Simulation summary

## LaNO₄ (#141)
MACE-MPA-0 (machine-learned potential) results
formation energy: -1.58 eV per atom

## LiZn (Pm-3m), (110) surface, 10.7 Å film
PBE+D3 results
remark: doubtful: it includes the strain energy of another functional's geometry
γ_surf: 1.07 J m-2

## GaBSb2 (P3m1), (11-20) surface, 6.0 Å film
DFT (PBEsol) results
remark: doubtful
average DOS within approximately ±0.2 eV of the Fermi level: 0.219 states/eV per atom

## In₂Al₅AsSb₆ (#8)
DFT (PBEsol) results
volume: 29.5 A^3/atom

## Al₅GaAs₄Sb₂ (#8)
DFT (PBE) results
volume: 25.6 A^3/atom

## Ga₂NP (#156), (112̄0) facet, thickness t = 7.0 Å
DFT (PBEsol) results
CBM depth below vacuum: 4.24 eV

## LaTi₂TaO₈ (#119), Ga substituting for Ti (site 1 of 2), substitution level 1/6
DFT (PBE) results
highest spin magnetic moment among all atomic sites: 0.084 μB

## ordered In₀.₅Ga₀.₅Te, ultrathin sheet
r2SCAN meta-GGA results
remark: doubtful: the cell and its end members may not have kept one structure
enthalpy of mixing from the two-dimensional end members GaTe and InTe of the same structure type: 9.641 meV/atom

## GaAl5P6 (Cm), neutral Ga-on-Al antisite (site 1 of 5), 36-atom cell, from the pure elements
PET-OMat-S (machine-learned potential) results
energy of formation: 0.43 eV

## gamma′-TiCo₃, (111) facet, thickness t = 6.1 Å
DFT (PBEsol) results
E_vac − E_F: 4.91 eV

## Nb, (111) film, about 10 Å thick
revPBE results
average DOS within approximately ±0.2 eV of the Fermi level: 1.325 states/eV per atom

## TiTaGe₂Si₂ (#22), (110) facet, thickness t = 8.4 Å
DFT (PBE) results
average DOS within approximately ±0.2 eV of the Fermi level: 0.601 states/eV per atom

## MoSSe (#6), ultrathin sheet, 1-layer-thick film
HSE06@PBE results
calculated band gap: 2.25 eV
lab value: MoSSe (P3m1): optical gap 1.68 eV (film, 1 layer, photoluminescence)

## Hg₂Mg₅ZnS₄Te₄ (#1)
TPSS results
electron band mass: 0.17 m₀

## ZrO2 (P42/nmc), (100) surface, 9.0 Å film
revPBE results
remark: doubtful: it includes the strain energy of another functional's geometry
γ_surf: 1.10 J m-2
lab value: ZrO2 (tetragonal, P42/nmc): mean surface energy 0.9 J/m² (powder, nanostructure, surface enthalpy, nanocrystalline, area from XRD crystallite size, oxide melt solution calorimetry)

## Zr₄N₄Cl₃Br, ultrathin sheet
r²SCAN+D3(BJ)-ATM results
electron band mass: 0.36 m₀

## Na₂Ge₂Se₅ (#63), As substituting for Se (site 2 of 5), substitution level 1/20
PET-MAD-S 1.6 (machine-learned potential) results
ΔE_sub: 2.24 eV

## orthorhombic tridymite (SiO₂) (#20), (110) facet, thickness t = 4.4 Å
revPBE results
calculated band gap: 5.89 eV
lab value: bulk SiO2 (phase not stated): band gap 8.8 eV

## TaNbW₂SeS₇ (#6)
r²SCAN+D3(BJ) results
volume: 19.0 A^3/atom

## 1T-TiTe₂ (#164), ultrathin sheet, 2 monolayers
r2SCAN meta-GGA results
average DOS within approximately ±0.2 eV of the Fermi level: 0.395 states/eV per atom

## HfTiSi4 (F222)
SevenNet-l3i5 (machine-learned potential) results
bulk modulus: 149 GPa

## ordered W₀.₅Mo₀.₅ (#65), (010) facet, thickness t = 11.2 Å
DFT (PBE) results
average DOS within approximately ±0.2 eV of the Fermi level: 0.766 states/eV per atom

## ordered Sc₀.₇₅In₀.₂₅N (#139), Hg substituting for In, substitution level 1/4
DFT (PBEsol) results
unit-cell edge length a: 4.506 angstrom
unit-cell parameter c: 9.125 angstrom
mean dopant–neighbour distance over the 6 closest atoms: 2.351 angstrom
ΔV_atom/V_atom: 0.502 %

## Li3Zn2SbO6 (C2/m)
PBE0@PBE results
calculated band gap: 5.01 eV